We ran DFT-HSE06 on Mn2OCl2 (space group Fdd2, #43) and found that its theoretical energy gap is 3.73 eV.
When Cr2F7 (space group C2/c, #15) is calculated with r2SCAN+U, the V/N is 13.4 Å3/atom.
When ScCoBe4 (space group Cmmm, #65) is calculated with DFT-r2SCAN, the incompressibility is 120 GPa.
We ran r2SCAN+U on Sr4FeO5 (space group Cmcm, #63) and found that its magnetization M is 0.00 μB/atom.
When Ba3MnSbF5 (space group P4/nmm, #129) is calculated with DFT-PBEsol, the maximum on-site magnetic moment is 3.60 Bohr magnetons and the net magnetization is 0.00 T.
When BaCoTeO6 (space group P312) (double counting: fixed, kelvin: 600) is calculated with PBEsol+DMFT at 600 K with a fixed double counting, paramagnetic, the largest persistent on-site moment along one axis in the paramagnetic DMFT solution is 1.0 Bohr magnetons and the largest instantaneous local magnetic moment along one axis from DMFT is 1.55 Bohr magnetons.
We ran DFT-HSE06 on Lu2BiO2 (space group I4/mmm, #139) and found that its D_calc is 10.21 g/cm3.
When ScCrV2O6 (space group Ibca, #73) is calculated with r2SCAN+U, the ΔH_f is -2.83 eV atom⁻¹.
When NH4HPCl3 (space group P-1, #2) is calculated with r2SCAN+D4, the D_calc is 1.71 g/cm3.
We ran DFT-r2SCAN on Co2(OH)3Br (space group R-3m, #166) and found that its ΔH_f is -1.04 eV atom⁻¹.
We ran DFT-r2SCAN on RbReF6 (space group R-3m, #166) and found that its V/N is 16.6 Å3/atom.
We ran DFT-r2SCAN on La(CN2)Cl (space group Pnma, #62) and found that its V/N is 16.1 Å3/atom. In experiments on La(CN2)Cl (P21/m), the volume is 15.92 Å³/atom (diffraction).